Computed values

PBE predicts that the (100) Pd2PtCo3O6 surface (C2/m) (slab thickness = 14.7 Å) has a work function φ of 4.64 eV. PBE+D3(BJ) gives the (0001) InAlTe3 surface (R-3) (slab thickness = 13.0 Å) (remark: doubtful) a work function φ of 5.42 eV. rev-vdW-DF2 predicts that the (100) HfZr2N3 surface (C2/m) (slab thickness = 20.6 Å) has a work function φ of 2.68 eV. PBE predicts that a (11-20)-oriented slab of TiTaC (thickness ≈ 9 Å) has a work function φ of 3.41 eV. Measurements on Ga (orthorhombic, Cmce) find a work function of 4.2 eV. r²SCAN+D3(BJ) gives the (010) α-gallium surface (slab thickness = 19.1 Å) a work function φ of 4.84 eV. rev-vdW-DF2 gives the (001) pyrite-type palladium diantimonide surface (slab thickness = 9.7 Å) a work function φ of 4.44 eV. PBE gives a (110)-oriented slab of TaNi2 (~11 Å thick, outermost Ni replaced by Fe) a work function φ of 4.93 eV. In experiments on FeB (Pnma), the work function is 3.6 eV. optB86b-vdW predicts that the (001) B27 iron monoboride surface (slab thickness = 8.0 Å) has a work function φ of 4.91 eV. PBE+D3(BJ) predicts that the (11-20) Au2AgSn surface (P-6m2) (slab thickness = 6.2 Å) has a work function φ of 4.45 eV. PBE+D3(BJ) predicts that a free-standing 2D crystal of ScSbSe2Te (R3m) (layer count 3) (remark: doubtful) has a work function φ of 5.51 eV. PBEsol gives the (001) surface of BaSn (Cmcm) (9.4 Å film) a work function φ of 3.00 eV. r2SCAN predicts that a free-standing 2D crystal of CdI2-type iron(II) bromide (P-3m1) (layer count 3) has a work function φ of 5.23 eV. As measured, ZrN (Fm-3m) has a work function of 3.9 eV. WC gives the (110) rock salt zirconium nitride surface (Fm-3m) (slab thickness = 6.4 Å) a work function φ of 2.89 eV. WC predicts that the (100) RuNiSi2 surface (P21) (slab thickness = 4.6 Å) has a work function φ of 4.53 eV. PBEsol predicts that the (100) Fe5Ni2 surface (C2/m) (slab thickness = 4.1 Å) has a work function φ of 4.74 eV. PW91 predicts that the (110) surface of ZrCu2Cd (Fm-3m) (9.1 Å film) has a work function φ of 4.05 eV. Experiment gives TaSe2 (P63/mmc) a work function of 5.5 eV (film, 4 layers, in-situ ultraviolet photoemission). LDA predicts that a sheet of TaSe2 (P63/mmc) (1 layer) has a work function φ of 5.65 eV. PBEsol predicts that an As-on-Te substitution (As_{Te}) (site 5 of 6) in a sheet of InSb3Te6 (substitution level 1/12) (remark: doubtful) has a work function φ of 4.89 eV. PBEsol gives the (010) molybdenum diphosphide surface (Cmc21) (slab thickness = 5.6 Å) a work function φ of 4.96 eV. PBEsol gives the (110) MnCoNi2 surface (Pmmm) (slab thickness = 8.1 Å) (remark: not the ground state) a work function φ of 4.95 eV. r²SCAN+rVV10 predicts that a free-standing 2D crystal of HfGeSe3S has a work function φ of 6.20 eV. PBE gives the (010) lithium cuprate surface (Immm) (slab thickness = 7.4 Å) a work function φ of 3.32 eV. LDA predicts that the (11-20) surface of Fe3CoPtNi (P3m1) (4.0 Å film) has a work function φ of 5.08 eV. LDA predicts that the (001) B20 RhSn surface (slab thickness = 10.2 Å) has a work function φ of 4.67 eV. PBE gives the (101) C16 Al2Cu surface (slab thickness = 3.7 Å) a work function φ of 4.45 eV. LDA gives the (001) protactinium dicarbide surface (I4/mmm) (slab thickness = 15.2 Å) a work function φ of 4.74 eV. LDA predicts that a free-standing 2D crystal of Ni2SeTe (P4mm) (layer count 3) (remark: doubtful) has a work function φ of 5.11 eV. vdW-DF-cx gives a (10-10)-oriented slab of palladium ditelluride (~10 Å thick, outermost Te replaced by Se) a work function φ of 5.37 eV. PBEsol gives a (100)-oriented slab of RuNi (approximately 8 Å thick, {111} in cubic notation, with rhodium replacing the outermost nickel) a work function φ of 5.38 eV. PBEsol predicts that a substitutional Li dopant (Li_{C}) in a sheet of carbon (doped with 3.12% lithium) (remark: doubtful) has a work function φ of 3.35 eV. rev-vdW-DF2 predicts that a free-standing 2D crystal of 3R-niobium disulfide (layer count 3) has a work function φ of 6.32 eV. WC predicts that the (100) TaNb3S8 surface (Cmmm) (slab thickness = 4.2 Å) has a work function φ of 5.34 eV.